Computed values

monoclinic ordered In₀.₅Al₀.₅Se in C2/c, monoclinic, (100) slab, 12.0 Å thin film | r²SCAN | calculated band gap: 0.23 eV
orthorhombic BaSnO₃ (barium tin oxide) in Pnma, orthorhombic | r²SCAN | calculated band gap: 2.87 eV [expt.: BaSnO3 (perovskite, Pm-3m): band gap = 3.0 eV (approximate)]
rhombohedral BaSiF₆ in R-3m, rhombohedral, (11-20) slab, 10.8 Å thin film | HSE06 | calculated band gap: 9.17 eV
monoclinic Ti₃Se₄ (titanium selenide) in C2/m, monoclinic, (110) slab, 10.0 Å thin film | optB88-vdW | calculated band gap: 0.00 eV [expt.: bulk Ti3Se4 (C2/m): band gap = 0 eV (metallic, no gap)]
CuInS₂ (copper indium sulfide), thin film exposing the (010) face, about 8 Å thick, orientation given in the ordered crystal's axes, with tellurium in place of the outermost sulfur | HISS | calculated band gap: 2.28 eV
hexagonal Li₂ZnSi (lithium zinc silicide) in P6₃/mmc, hexagonal, (0001) slab, 4.1 Å thin film | HSE06 | calculated band gap: 0.43 eV
Ba2TaN3 in C2/c, (001) surface, 6.6 Å film | HSE12s | calculated band gap: 2.53 eV
tetragonal Ta-Nb compound TaNb₂ in I4/mmm, tetragonal, (001) slab, 19.7 Å thin film | HISS+SOC | calculated band gap: 0.00 eV
tetragonal Nb-Au compound Nb₈Au in I4/mmm, tetragonal | HISS | calculated band gap: 0.00 eV
monoclinic Y₆BSe₃S₂ in C2/m, monoclinic, (010) slab, 5.9 Å thin film | HSE06 | calculated band gap: 0.00 eV
monoclinic SrSn₂Te₃ (strontium tin telluride) in C2/m, monoclinic, (010) slab, 13.7 Å thin film | HSE06 | calculated band gap: 0.48 eV
Ge₃N₄, thin film exposing the (0001) face, ~8 Å thick, outermost N replaced by Sb | HSE06 | calculated band gap: 1.34 eV